First-principles data

* BaSrAl2Ga2O8 in No. 147, +0.5% biaxial strain in the (0001) plane: r²SCAN E_strained − E_unstrained 0.515 meV per atom, avg. in-plane stress (+ = tension) 1.163 GPa
* NbAl in Cmcm: PBEsol+DMFT maximum PM-phase persistent d-shell moment 0.056 μB, maximum short-time (τ = 0) d-shell moment 1.747 μB, effective mass enhancement 1.115
* LaAuIn5 in No. 123: SCAN cell volume per atom 25.1 Å³/atom
* BeO in F-43m: HSE computed bandgap 8.67 eV [experimental value: BeO (wurtzite, P63mc): band gap = 10.6 eV]
* K2MgBrClI2 in No. 71: r²SCAN lattice parameter a 4.979 Å, lattice constant b 5.330 Å, unit-cell edge length c 17.86 Å, crystal density 3.304 g/cc, average nearest-neighbour interatomic distance 2.919 Å
* Au3PSe4 in No. 121: GGA-PBEsol cell volume per atom 24.2 Å³/atom
* Ru2AlSi in No. 225: GGA-PBEsol formation energy -0.74 eV atom⁻¹
* Cd4MgSe5 in No. 119: r²SCAN computed bandgap 1.38 eV
* titanium ditelluride in No. 186, +1.5% biaxial strain in the (0001) plane: DFT-LDA electronic density of states near the Fermi level (within about 0.2 eV) 0.502 states/eV per atom, E_strained − E_unstrained 3.615 meV per atom, avg. in-plane stress (+ = tension) 1.468 GPa
* Al5P4Sb in No. 44: GFN1-xTB (tight binding) Hill shear modulus 34.07 GPa, VRH Young's modulus 88.17 GPa, polycrystalline Poisson's ratio ν (Hill average) 0.294, HV (empirical estimate) 5.145 GPa, vL (polycrystal) 6.367 km s⁻¹, transverse sound velocity vt of the polycrystalline aggregate 3.440 km s⁻¹
* Mn5Mo in C2/m: r²SCAN (remark: doubtful) electronic density of states near the Fermi level (within about 0.2 eV) 0.630 states/eV per atom, spin polarisation in the vicinity of the Fermi level -7.68 %, maximum atom-resolved spin moment 3.550 μB
* InAl7N5AsP2 in Pm, +1% uniaxial strain along [010]: GGA-PBEsol (remark: without LO-TO splitting) ω_max(Γ) 713 cm-1
* Pb2NH in No. 164: r²SCAN electronic density of states near the Fermi level (within about 0.2 eV) 0.211 states/eV per atom, average Fermi velocity 6.076 10⁵ m/s
* YAgTe2 in P212121: MACE-MPA-0+D3(BJ) (machine-learned potential) formation energy -0.91 eV atom⁻¹
* L-Mg2NF: PET-MAD-S 1.6 (machine-learned potential) cell volume per atom 10.9 Å³/atom [experimental value: volume = 11.00 Å³/atom (diffraction)]
* Nb3CoAl3Ge2 in No. 189: HSE electronic density of states near the Fermi level (within about 0.2 eV) 0.237 states/eV per atom
* Mg3IrNi2In3 in No. 189: GGA-PBEsol lowest zone-center optical phonon frequency (negative if imaginary) 75.13 cm-1
* Hf2CuSn in No. 123: HSE computed bandgap 0.00 eV
* Rb2NaInI4 in P2/m: GGA-PBEsol Debye temperature derived from elastic moduli 117.9 K
* Fe3GaAl2 in No. 123, -1.2% biaxial strain in the (001) plane: PBEsol+DMFT maximum PM-phase persistent d-shell moment 0.650 μB, maximum short-time (τ = 0) d-shell moment 1.772 μB, effective mass enhancement 1.772
* chalcopyrite cadmium germanium arsenide in No. 122, at 2 GPa: HISS+SOC computed bandgap 1.04 eV [experimental value: CdGeAs2 (chalcopyrite, I-42d) at ambient pressure: band gap = 0.53 eV (298 K)]
* PbBi2SnO6 in No. 146: GGA-PBEsol (remark: doubtful: the cell is unstable against strain in DFT) second-order elastic constant C11 140.5 GPa, second-order elastic constant C12 130.6 GPa, second-order elastic constant C13 62.33 GPa, second-order elastic constant C33 70.11 GPa, second-order elastic constant C44 23.59 GPa
* V4Nb in No. 166: DFT-LDA electronic density of states near the Fermi level (within about 0.2 eV) 1.722 states/eV per atom
* Hf4AsC2S in No. 187: optB88-vdW cell volume per atom 15.4 Å³/atom
* K2SrSnS4 in I-42m: GGA-PBEsol static εr 9.8
* Mg2PtZn in No. 225: rSCAN electronic density of states near the Fermi level (within about 0.2 eV) 0.281 states/eV per atom, average Fermi velocity 11.53 10⁵ m/s
* ZrRu2Ge in No. 225, on the lattice of TiRu2Ge: HSE computed Eg^dir 0.831 eV
* rhombohedral antimony, +1% biaxial strain in the (11-20) plane: PBEsol+SOC E_strained − E_unstrained 1.489 meV per atom, avg. in-plane stress (+ = tension) 0.811 GPa
* CoAuNi in No. 107: r2SCAN+SOC net magnetic moment μ 0.87 μB per atom
* Ti4Pt4GeSi3 in I-42m: SCAN computed Eg^dir 1.167 eV
* Sn5ZnS3Se3 in No. 146: r2SCAN+rVV10+SOC cell volume per atom 30.2 Å³/atom
* KSr2O6I in R-3: DFT-LDA cell volume per atom 14.9 Å³/atom